Calculated properties

[MS2] RuAl2 (space group P4/mmm, No. 123): V/N = 17 Å³/atom
[r2SCAN meta-GGA] CaFe2O4-type CaCo2O4, -0.5% uniaxial strain parallel to [100]: conduction-band effective mass = 1.85 mₑ
[rev-vdW-DF2] WMo3Te8 (space group Imm2, No. 44), (010) in-plane biaxial strain of -0.5%: V/N = 25 Å³/atom
[revPBE] Bi2Se2Te, sheet: calculated energy band gap = 1.3 eV
[DFT (PBE)] ScInTe3, ultrathin sheet (remark: doubtful): ionization potential (IP) = 4.3 eV
[r2SCAN meta-GGA] GeSi (space group Fm-3m): elastic modulus C44 = 20.75 GPa, Poisson's ratio ν_H in the Hill approximation = 0.330, longitudinal acoustic velocity (polycrystalline average) = 5.367 km/s, shear sound speed (polycrystalline) = 2.705 km/s, θ_D^el = 347.1 K
[RPBE] gold (space group I4/mmm, No. 139) (remark: doubtful: it relaxed to a cell whose proportions differ from the given one's by over 8%): electronic density of states near the Fermi level (within about 0.2 eV) = 0.289 states/eV per atom, Fermi-surface average of v_F = 13.88 10⁵ m/s, E − E_fcc = 5.59 meV atom⁻¹
[PET-OMat-S (machine-learned potential)] Ga2AlP2As (space group P3m1, No. 156): V/N = 22 Å³/atom
[DFT (PBEsol)] anhydrous calcium sulfate (space group F-43m, No. 216): conduction-band effective mass = 0.71 mₑ
[r2SCAN meta-GGA] Cs2Mn3O4 (space group C2/c, No. 15): maximum spin magnetic moment on a single atom = 4.390 μB
[Tersoff (force field)] 4H-carborundum, (0001) in-plane biaxial strain of +1.5%: V/N = 11 Å³/atom; vs measured: unstrained SiC (R3m): volume 10.33 Å³/atom (diffraction)
[r2SCAN meta-GGA] SnSi2C3 (space group Imm2, No. 44): conduction-band effective mass = 0.29 mₑ
[DFT (PBE)] rock-salt scandium(III) nitride: a = 4.506 Å, ρ_calc = 4.281 g cm⁻³, mean nearest-neighbor separation = 2.253 Å, shortest Sc–X distance (X in the first shell) = 2.253 Å, maximum first-shell bond length around scandium = 2.253 Å; vs measured: a = 4.502 Å (rocksalt), density 4.21 g/cm³ (B1)
[r2SCAN meta-GGA] CoMn3O7 (space group R-3, No. 148): maximum spin magnetic moment on a single atom = 2.940 μB
[DFT (PBE)] Sr3CoFe2O6 (space group P4/mmm, No. 123): spin polarization near the Fermi level = -71.81 %, maximum spin magnetic moment on a single atom = 2.961 μB
[WC] titanium(II) selenide (space group P63/mmc, No. 194), (0001) in-plane biaxial strain of +1.2%: electronic density of states near the Fermi level (within about 0.2 eV) = 0.639 states/eV per atom